| Crystal | Symmetry | Case | experiment | Functional | Computed smallest direct gap [eV] |
|---|---|---|---|---|---|
| hexagonal LiO | P63/mmc, no. 194 | under an applied pressure of 4.5 GPa | LiO (P63/mmc) at ambient pressure: optical gap 3.0 eV (powder, 295 K, UV/Vis diffuse reflectance) | GW (G0W0 from PBE) | 5.434 |